[PW91] CoGe₂Pd (space group Pmn2₁, No. 31), uniaxial [100] strain of +1.5%: computed bandgap energy = 0.00 eV
[PBE+D2] Sn2Ge2SeTe3 (space group Pm): computed bandgap energy = 0.16 eV
[DFT (LDA)] C₉Si₇ (space group Pmm2, No. 25), under an applied pressure of 2 GPa: computed bandgap energy = 0.00 eV
[rev-vdW-DF2] Ag₅Al₅Cu₂ (space group P3m1, No. 156), applied [1-100]–[11-20] shear of +3%: computed bandgap energy = 0.00 eV
[rev-vdW-DF2] C₂SiTi (space group P6₃mc, No. 186), using the HfSiC₂ cell parameters: computed bandgap energy = 1.17 eV
[PBE0@PBE] ordered WS₀.₂₅Se₁.₇₅ (space group P3m1, No. 156), +2.4% equibiaxial strain in (0001), other strain components zero: computed bandgap energy = 1.64 eV
[optB88-vdW] SiGe (space group P-6m2): computed bandgap energy = 0.41 eV [experimental value: Si0.5Ge0.5 (alloy, amorphous): optical gap = 1.43 eV (film, hydrogenated a-Si,Ge:H, about 50 at.% Ge, magnetron sputtered, Tauc plot)]
[HSE06@PBE] PbZrO3 (space group Pnma): computed bandgap energy = 3.79 eV
[WC] NiW₂ (space group Fm-3m, No. 225), using the NiCu₂ cell parameters: computed bandgap energy = 0.00 eV
[RPBE] Ta3WC4 (space group P2/m): computed bandgap energy = 0.00 eV
[HSE06@PBE] ordered CdSn₀.₅Ge₀.₅O₃ (space group R3, No. 146), under biaxial strain of +0.8% in the (0001) plane: computed bandgap energy = 2.50 eV
[DFT-PBE] AgCl₆CsKSc (space group P4/nmm, No. 129): computed bandgap energy = 3.21 eV
[HSE06@PBE] Ga₅InN₆ (space group P3m1, No. 156), under biaxial strain of +1.5% in the (0001) plane: computed bandgap energy = 1.92 eV
[DFT-HSE06] NaNbO3 (space group R3c): computed bandgap energy = 4.13 eV [experimental value: NaNbO3 (Pbcm): band gap = 3.4 eV (photoconductivity)]
[AM05] SnSi4Ge5 (space group R3m), +1% biaxial strain in the (0001) plane: computed bandgap energy = 0.00 eV
[PBE+D3] 15R-SiC (space group R3m), +1.5% biaxial strain in the (0001) plane: computed bandgap energy = 1.88 eV [experimental value: unstrained SiC (15R, R3m): band gap = 3.0 eV (indirect)]
[PBE+U] YFeO3 (space group Pm-3m), on the lattice of YAlO3: computed bandgap energy = 0.00 eV [experimental value: YFeO3 (Pnma): band gap = 2.58 eV (indirect, n-type)]
[HSE06@PBE] 2H-WSe2 (space group P63/mmc), +0.8% biaxial strain in the (0001) plane: computed bandgap energy = 1.25 eV [experimental value: unstrained WSe2 (2H, P63/mmc): band gap = 1.2 eV]
[DFT-HSE06] Si2C3 (space group I-4m2), -2.4% uniaxial strain along [001]: computed bandgap energy = 2.17 eV
[DFT-PBEsol] strontium subnitride (space group R-3m, No. 166), uniaxial [0001] strain of +0.8%: computed bandgap energy = 0.00 eV
[DFT-PBE] Ga7PAs6 (space group R3m), -3.6% biaxial strain in the (0001) plane: computed bandgap energy = 0.46 eV
[GW (G0W0 from PBE)] zinc silicon nitride (space group P3m1, No. 156), +2% [0001] uniaxial strain, lateral dimensions fixed: computed bandgap energy = 1.59 eV
[PBE0@PBE] lithium indium oxide (space group P-6m2, No. 187), pressure: 4 GPa, input structure: P-6m2: computed bandgap energy = 2.63 eV [experimental value: LiInO2 (tetragonal, I41/amd) at ambient pressure: band gap = 4.0 eV (powder, UV-vis diffuse reflectance)]
[DFT-r2SCAN] CGe₂Te₆ (space group C222, No. 21): computed bandgap energy = 0.00 eV